Simulation summary

When Zn4GeSiO8 (I-4, no. 82) (+2% axial strain in the [110] direction) is calculated with MACE-MPA-0+D3(BJ) (machine-learned potential), the volume is 12.1 Å³ per atom.
When a sheet of YCI is calculated with GGA-PBEsol, the DOS within ~0.2 eV of EF is 0.278 states/eV per atom.
We ran GGA-PBE on Rb2SnF6 (P-3m1, no. 164) and found that its volume is 18.2 Å³ per atom.
We ran GFN1-xTB (tight binding) on Si2CGe (P3m1, no. 156) (biaxially strained by +2% in the (10-10) plane, cell otherwise fixed) and found that its DOS within ~0.2 eV of EF is 0.057 states/eV per atom, its strain energy is 11.19 meV per atom and its mean in-plane stress σ∥ (positive = tensile) is 5.107 GPa.
When K3VBi2O9 (P4/mmm, no. 123) is calculated with GGA-PBEsol, the maximum site-projected spin moment is 0.152 Bohr magnetons.
When β-Sn3N4 is calculated with PBE+rVV10L, the calculated bandgap energy is 0.00 eV. In the lab, Sn3N4 (Fd-3m) shows a band gap of 1.6 eV (powder, soft X-ray absorption and emission spectroscopy).
When GeSiO4 (C2) is calculated with GGA-PBE, the shortest center-to-vertex distance in the O coordination polyhedron is 1.615 Å and the largest O–ligand distance in the first coordination shell is 1.749 Å.
We ran GGA-PBEsol on ordered In0.8Al0.2Sb (Imm2, no. 44) (P = 0.5 GPa) and found that its largest In–ligand distance in the first coordination shell is 2.818 Å and its (V − V0)/V0 is -1.153 %.
We ran GGA-PBE on Tl2MnGeTe4 (I-42m, no. 121) (remark: doubtful: it includes the strain energy of another functional's geometry) and found that its formation energy from the elements is -0.17 eV per atom.
When ordered WS1.5Se0.5 (Pmm2, no. 25) is calculated with PBE+D3(BJ), the calculated bandgap energy is 0.85 eV.
When Na3ScF2Cl4 (I4/mmm, no. 139) (lattice fixed to that of Na3ScF2Br4) is calculated with HSE03, the calculated lowest direct bandgap is 5.293 eV.
We ran r²SCAN+D3(BJ) on Sb4S3Se3 (Pm) and found that its shortest center-to-vertex distance in the S coordination polyhedron is 2.461 Å and its largest S–ligand distance in the first coordination shell is 2.696 Å.
When Ta2Nb4C3 (C2/m) (C2/m order with 50% unlike pairs) is calculated with GGA-PBE, the volume is 14.1 Å³ per atom.
When Ti3NbN4 (Pm-3m, no. 221) is calculated with WC, the DOS within ~0.2 eV of EF is 0.426 states/eV per atom, the shear modulus (VRH average) is 202.2 GPa, the Young's modulus (Voigt–Reuss–Hill average) is 496.3 GPa, the elastic tensor component C11 is 696.5 GPa, the elastic tensor component C12 is 106.8 GPa and the elastic tensor component C44 is 156.4 GPa.
When GeSi3C3Sn (C2, no. 5) ((001) plane strained biaxially by +1.5%) is calculated with GGA-PBEsol (remark: doubtful: the gap is so narrow that the bands may be inverted), the average electron effective mass is 0.23 mₑ.
When Al3GaN4 (Pm-3m) is calculated with HSE06@PBE, the calculated lowest direct bandgap is 3.213 eV. Measurements on Al0.75Ga0.25N (alloy, wurtzite, P63mc) find a band gap of 5.25 eV (film, 300 K, deep-UV photoluminescence).
When HfZrTi2Si4 (Pmmm) (at 10 GPa) is calculated with r²SCAN, the unit-cell edge length a is 3.700 Å, the length of lattice vector b is 4.297 Å, the lattice constant c is 7.540 Å, the crystallographic density Dx is 6.618 g/cm³, the mean nearest-neighbor separation is 2.606 Å and the shortest center-to-vertex distance in the Ti coordination polyhedron is 2.569 Å.
When CaFe2O4 (Cmcm, no. 63) is calculated with GGA-PBE, the net spin moment is 1.16 μB/atom.
We ran SevenNet-l3i5 (machine-learned potential) on a sheet of Sb2STe2 (+2.25% biaxial strain in its plane) and found that its lowest q = 0 optical phonon frequency ν_opt (minus sign if imaginary) is 11.12 cm-1.
We ran WC on W3ReS8 (P-6m2) (remark: doubtful) and found that its maximum site-projected spin moment is 0.000 Bohr magnetons.
We ran r²SCAN on a sheet of SnO2 and found that its mean nearest-neighbor separation is 2.096 Å, its thickness excluding van der Waals radii is 1.988 Å, its unit-cell edge length a is 3.196 Å and its mean distance between the tin site and the 6 closest atoms is 2.096 Å.
We ran PET-OMat-S (machine-learned potential) on zinc blende Si0.5Sn0.5 (+1% axial strain in the [111] direction) (remark: without LO-TO splitting) and found that its ω_max(Γ) is 335 cm-1.
When InBNP (P3m1, no. 156) is calculated with SevenNet-0 (machine-learned potential), the volume is 14.0 Å³ per atom.
We ran r²SCAN on Ge2STe (Cm) and found that its volume is 24.8 Å³ per atom.
We ran LDA on Mn2SnMoO7 (Cm, no. 8) ((001) plane strained biaxially by -2%) and found that its unit-cell edge length a is 6.547 Å, its length of lattice vector b is 8.381 Å, its lattice constant c is 5.378 Å, its crystallographic density Dx is 5.040 g/cm³, its mean nearest-neighbor separation is 1.883 Å and its shortest center-to-vertex distance in the Sn coordination polyhedron is 1.948 Å.
We ran GGA-PBE on Ir3Ni3Cd8 (C2/m, no. 12) and found that its DOS within ~0.4 eV of EF is 0.760 states/eV per atom.
When NaGdGeO4 (Pnma, no. 62) is calculated with PBE+U, the volume is 14.8 Å³ per atom.
We ran PBE+U on Mo4Cr2InO17 (P-3m1) and found that its volume is 15.5 Å³ per atom.
We ran r²SCAN on InSe (I4/mcm) and found that its volume is 28.3 Å³ per atom.
We ran AM05 on zinc blende CdS (-1% axial strain in the [111] direction) and found that its calculated lowest direct bandgap is 1.239 eV. In the lab, unstrained CdS (sphalerite, F-43m) shows a band gap of 2.42 eV (298 K).
We ran GGA-PBEsol on CrZr4NbN6 (P-3m1, no. 164) and found that its volume is 10.9 Å³ per atom.
When TlI-type SnS ((100) plane strained biaxially by -1%) is calculated with GGA-PBE, the volume is 24.5 Å³ per atom. As measured, unstrained SnS (Pnma) has a volume of 24.54 Å³/atom (diffraction).